At the DFT (r2SCAN) level, Nb₃Cr₃N [#227] shows a V/N of 13 Å^3/atom.
At the DFT (r2SCAN) level, a (10-12)-oriented HfZr₃N₄ surface [#164] shows a surface formation energy of 2.1 J m-2.
At the DFT (r2SCAN) level, the (101) surface of CuCd2AlS4 [I-42m] shows a surface formation energy of 0.5 J m-2.
According to DFT (r2SCAN), the (11-1) surface of Sc11GaAl12N24 [Pm] has a surface formation energy of 1.9 J m-2.
According to the study of a defect in DD-RSH-CAM (with r2SCAN's lattice and size correction), interstitial In in Y3InO6 [R-3] has a donor ionisation energy EC − ED calculated with DD-RSH-CAM of 1.81 eV, a defect acceptor level above the VBM (DD-RSH-CAM) of 4.75 eV and a deepest defect level from the nearest band edge (DD-RSH-CAM) of 2.27 eV.
According to DFT (r2SCAN), YPt₅Si [#123] has a V/N of 16 Å^3/atom.
At the DFT (r2SCAN) level, Rb₂SnO₃ [#63] shows a density of 4.88 g/cc, an E_hull (compound itself excluded from the hull) of -43 meV atom⁻¹ and a cohesive energy (E_coh) of 3.97 eV per atom.
According to learned potential, on a structure that it relaxed and DFT didn't, a (100)-oriented Be₂SnSiP₄ surface [#82] has a MLIP adsorption energy of O (MLIP-relaxed structure, no DFT relaxation) of -1.58 eV, a MLIP adsorption energy of S (MLIP-relaxed structure, no DFT relaxation) of -1.86 eV and a MLIP-predicted adsorption energy difference (O minus S) at the MLIP-optimized geometry without DFT reoptimization of 0.284 eV.
According to hybrid DFT (HSE06), Cu2MgSnSe4 [I-42m] has a V/N of 24 Å^3/atom.
At the hybrid DFT (HSE06) level, Ga₂SnTe [#122] shows a calculated min. direct gap of 0.70 eV and a calculated band gap with SOC of 0.50 eV.
According to r2SCAN+rVV10, K₂Ag₂SnSe₄ [#13] has a V/N of 28 Å^3/atom. In experiments on it, the volume is 27.74 Å³/atom (diffraction).
According to r2SCAN+rVV10, Ag₃Ga [#187] has an enthalpy of formation of 0.0 eV per atom.